Crystal; Space group; System; Functional; Result; experimental value
monoclinic NbWS4; Cm; -; PBE+D3(BJ); "lattice parameter along the a axis 11.91 angstrom; lattice parameter b 3.229 angstrom; lattice parameter c 5.610 angstrom; ρ 6.316 g/cm3; average nearest-neighbor distance ⟨dNN⟩ 2.417 angstrom; β (conventional cell) 99.19 degrees"; -
ilmenite NiTiO3; R-3; -; GGA-PBE; "lattice parameter along the a axis 5.063 angstrom; lattice parameter c 13.82 angstrom; ρ 5.020 g/cm3; average nearest-neighbor distance ⟨dNN⟩ 1.915 angstrom; shortest interatomic distance 1.881 angstrom"; a = 5.044, c = 13.819 Å (ilmenite), density = 5 g/cm³ (hexagonal, 298 K)
alpha-CTa2; P-3m1; -; GGA-PBEsol; "lattice parameter along the a axis 3.098 angstrom; lattice parameter c 4.924 angstrom; ρ 15.17 g/cm3; average nearest-neighbor distance ⟨dNN⟩ 2.180 angstrom; shortest interatomic distance 2.180 angstrom"; a = 3.091 Å (α, hexagonal), density = 15.2 g/cm³
rhombohedral TiTa2NbC4; R3m; Ti-site Hf, 1 in every 4 substituted; GGA-PBE; "lattice parameter along the a axis 3.157 angstrom; lattice parameter c 30.95 angstrom; average distance from the dopant site to its 6 nearest neighbors 2.259 angstrom; change in average atomic volume 1.331 %"; -
ZrSn3S8; R-3m; -; GGA-PBEsol; "lattice parameter along the a axis 7.327 angstrom; lattice parameter c 17.90 angstrom"; -
hexagonal InTe; P63/mmc; Te-site As, with 25% arsenic; PBE+D3(BJ); "lattice parameter along the a axis 4.287 angstrom; lattice parameter c 16.84 angstrom; average distance from the dopant site to its 3 nearest neighbors 2.639 angstrom; change in average atomic volume -5.441 %"; -
trigonal ordered GaSe0.625S0.375; P3m1; Ga-site Si (site 7 of 8), 1 in every 24 substituted; PBE+D3(BJ); "lattice parameter along the a axis 3.712 angstrom; lattice parameter c 31.34 angstrom; average distance from the dopant site to its 4 nearest neighbors 2.386 angstrom; change in average atomic volume -0.700 %"; -
PtAgCuIn; Pmmm; Au substituting for Pt, 12.5% Au; GGA-PBE; "lattice parameter along the a axis 3.986 angstrom; lattice parameter b 3.998 angstrom; lattice parameter c 4.197 angstrom; average distance from the dopant site to its 12 nearest neighbors 2.904 angstrom; change in average atomic volume 0.773 %"; -
Ruddlesden–Popper Ba3Zr2O7; -; O-site As (site 2 of 3), with 7.14% arsenic; GGA-PBEsol; "lattice parameter along the a axis 4.187 angstrom; lattice parameter c 22.89 angstrom; average distance from the dopant site to its 2 nearest neighbors 2.600 angstrom; change in average atomic volume 6.038 %"; -
trigonal Zn6S5Te; P3m1; -; GGA-PBE; "lattice parameter along the a axis 3.936 angstrom; lattice parameter c 19.39 angstrom"; -
trigonal CaAl2Si2; P-3m1; ε_biaxial = +1%, strain plane (0001); GGA-PBE; "lattice parameter along the a axis 4.199 angstrom; lattice parameter c 7.032 angstrom"; unstrained CaAl2Si2 (trigonal CaAl2Si2-type, P-3m1): a = 4.137, c = 7.131 Å (298 K, single crystal X-ray diffraction)
YHfZr2; Pmm2; -; GGA-PBE; "lattice parameter along the a axis 3.308 angstrom; lattice parameter b 5.207 angstrom; lattice parameter c 5.797 angstrom; ρ 7.481 g/cm3; average nearest-neighbor distance ⟨dNN⟩ 3.190 angstrom; mean interatomic distance between zirconium and its 12 nearest neighbouring atoms 3.283 angstrom"; -